DFT results

Formula	Space group	Case	Theory	Remark	Result	expt.
MoSeTe	R3m, no. 160	atomically thin sheet, 4L	PET-OMAD-S+D3(BJ) (machine-learned potential)	-	cleavage energy 1.0 J/m2	-
Ni4InSb (nickel indium antimonide)	P-6m2, no. 187	(11-20) slab, 8.6 Å thin film	GGA-PBE	-	mean distance to the nearest neighbour 2.536 Å; distance between the film's outermost nuclei 7.278 Å; shortest distance between two atoms 2.442 Å	-
Al5Sb4Bi	I-4m2, no. 119	neutral Al self-interstitial (Al_i), 50-atom cell, μi = μi(pure element)	vdW-DF-C09	doubtful: it includes the strain energy of another functional's geometry	formation energy 1.9 eV	-
ordered Sn0.5Ge0.5O2	Cmmm, no. 65	-	HSE06@PBE	-	calculated band gap 2.8 eV	-
VWMoSi6 (vanadium tungsten molybdenum silicide)	Fmm2, no. 42	-	SevenNet-l3i5 (machine-learned potential)	-	formation energy -0.4 eV/atom	-
In4TeSeS2	P3m1	neutral Te vacancy, under -1.5% of biaxial strain in the (0001) plane (on the ordered crystal's own axes), 32-atom cell, from the pure elements	PBE+D4	doubtful: it includes the strain energy of another functional's geometry	formation energy 1.0 eV	-
WMo2TaN4 (tungsten molybdenum tantalum nitride)	P-6m2, no. 187	neutral missing N atom (VN) (next to 3 Mo and 3 Ta), 32-atom cell, μi = μi(pure element)	r2SCAN+SOC	doubtful: it includes the strain energy of another functional's geometry	formation energy 3.3 eV	-
TaNbW2Se8 (tantalum niobium tungsten selenide)	Pmm2, no. 25	-	optB88-vdW	-	volume 22 Å³/atom	-
In5GaN6	P31m	(10-10) surface, 10.4 Å film	HSE	-	calculated smallest direct gap 1.284 eV	-
In4GaAlAs6 (indium gallium aluminum arsenide)	P1, no. 1	neutral Al on the In site (AlIn) (site 3 of 4), 24 atoms/cell	PBEsol0	-	calculated widest gap near the Fermi level 1.636 eV; calculated gap between filled and empty levels 1.636 eV	-
gray tin (elemental tin)	-	Ge on a lattice site (GeSn), site fraction 1/32	GGA-PBE	-	density of states within about 0.4 eV of the Fermi level 0.103 states/eV per atom	-
ordered Ge0.8Si0.2	C2/m, no. 12	-	r2SCAN0	-	calculated widest gap near the Fermi level 1.596 eV; calculated gap between filled and empty levels 1.596 eV	Ge0.8Si0.2 (diamond, random alloy, Fd-3m): band gap = 0.85 eV (300 K)
InSbTe3	-	atomically thin sheet	RPBE	doubtful	electron affinity 4.4 eV	-
tin(IV) oxide(0001)	P3_221, no. 154	10.4 Å thin film	r²SCAN	-	calculated smallest direct gap 2.352 eV	bulk SnO2 (P42/mnm): band gap = 3.64 eV
Au-Tl compound AuTl2	I4/mcm, no. 140	(101) slab, 8.9 Å thin film	r²SCAN	-	work function 3.7 eV	-
lithium chloride	Immm, no. 71	neutral Xe interstitial defect (Xe_i), (110) biaxial strain ε = -2%, 32-atom cell, Li-rich limit	r²SCAN	doubtful: it includes the strain energy of another functional's geometry	formation energy 6.6 eV	-
Li2HCl	R-3m	(11-20) surface, 11.6 Å film	HSE06@PBE	-	electron affinity 1.5 eV	-
1T-platinum ditelluride(10-10)	-	14.0 Å thin film	CHGNet 0.3.0 (machine-learned potential)	-	surface energy 0.4 J/m2	-
Pt3CoGe2Si2	Pm, no. 6	neutral Co on the Si site (CoSi) (6-fold site), 32-atom cell, μi = μi(pure element)	GGA-PBE	doubtful: it includes the strain energy of another functional's geometry	formation energy 2.4 eV	-
Si5C3Ge2	Imm2, no. 44	Ga at the Si position (GaSi) (site 3 of 3), x_Ga = 20%	optB86b-vdW	doubtful	density of states within about 0.4 eV of the Fermi level 0.080 states/eV per atom	-
ZrTaB4 (zirconium tantalum boride)	P6/mmm, no. 191	W at the Zr position (WZr), site fraction 1/4	GGA-PBE	-	density of states within about 0.4 eV of the Fermi level 0.281 states/eV per atom	-
ordered AlTe0.5Se0.5	-	Pb at the Al position (PbAl) (next to 1 Al and 3 Te) in a sheet, site fraction 1/18	GGA-PBE	-	lattice constant a 3.979 Å; height between the outermost atoms 5.334 Å; mean distance from the doped site to its 4 nearest neighbours 2.933 Å; change in area per atom 1.327 %	-
Sc-Nb-Ga compound ScNbGa2	P4/mmm, no. 123	(110) slab, 8.2 Å thin film	GGA-PBEsol	-	mean distance to the nearest neighbour 2.807 Å; distance between the film's outermost nuclei 6.508 Å; shortest distance between two atoms 2.734 Å	-
Sc2VN3 (scandium vanadium nitride)	-	thin film exposing the (10-10) face, film thickness ~8 Å, {211}-oriented with respect to the parent cubic axes	GGA-PBE	-	density of states within about 0.2 eV of the Fermi level 0.460 states/eV per atom	-
InGaAl2O6 (indium gallium aluminum oxide)	Cm, no. 8	Co at the Al position (CoAl) (6-fold site), site fraction 1/6	GGA-PBEsol	-	substitution energy 6.1 eV	-
SnTiSrBaO6	Pmmm, no. 47	-	DFT-LDA	-	electron effective mass 0.40 m_e	-
Na3Ba3BiP2 (sodium barium bismuth phosphide)	P-6, no. 174	-	DFT-LDA	-	formation energy -0.9 eV/atom	-
alpha-quartz silicon(IV) oxide(0001)	-	10.9 Å thin film	AM05	-	ionization potential 8.4 eV	SiO2 (amorphous): ionisation energy = 9.4 eV
CdHgSSe	R3m	neutral Hg-on-Se antisite, under -3% of biaxial strain in the (0001) plane (on the ordered crystal's own axes), 28-atom cell	GGA-PBE	-	calculated widest gap near the Fermi level 0.389 eV; calculated gap between filled and empty levels 0.000 eV	-
ordered Ga0.5Al0.5N(11-20)	P3m1, no. 156	7.9 Å thin film	PET-OMat-S+D3(BJ) (machine-learned potential)	-	surface energy 2.4 J/m2	-
Hg2Zn3S5	Cm	-	r²SCAN	-	calculated widest gap near the Fermi level 0.690 eV; calculated gap between filled and empty levels 0.690 eV	-
Zn4SnCdMg2O8	P1, no. 1	-	SevenNet-l3i5 (machine-learned potential)	-	transverse speed of sound in a polycrystal 1.993 km/s; elastic Debye temperature 281.4 K	-